Calculated properties

Calculations on a (100) slab of tetragonal AlNO4 (space group No. 82) (6.9 Å film) with DFT (PBE) yield a theoretical E_g of 2.30 eV. With HSE06 hybrid DFT, we obtain for an atomically thin sheet of trigonal GaInSe2 (space group No. 156) (4 layers) a theoretical E_g of 1.33 eV. Calculations on monoclinic TiHfGe2Te8 (space group No. 8) with HSE06 hybrid DFT yield a theoretical E_g of 0.68 eV. Calculations on a (100) slab of t-HfO2 (5.4 Å film) with RPBE yield a theoretical E_g of 2.50 eV. Measurements on bulk HfO2 (monoclinic, P21/c) find a band gap of 5.7 eV. Calculations on rhombohedral InAl3AsSb3 (space group No. 160) with DFT (PBEsol) yield a theoretical E_g of 0.51 eV. With HSEsol, we obtain for a (110) slab of monoclinic Ga4GeS8 (space group No. 12) (7.0 Å film) (remark: doubtful: the cells may differ in a second way, such as a distortion that only some of them made, so their differences needn't come from the stated change) a theoretical E_g of 2.94 eV. With HSE06@PBE, we obtain for the (100) surface of Cd3STe2 (space group I-4m2) (6.8 Å film) a theoretical E_g of 1.86 eV. With HSE06@PBE, we obtain for a (0001) slab of alpha-quartz SiO2 (7.3 Å film) a theoretical E_g of 5.52 eV. Measurements on bulk SiO2 (P3221) find an optical gap of 9.65 eV (low-loss EELS onset).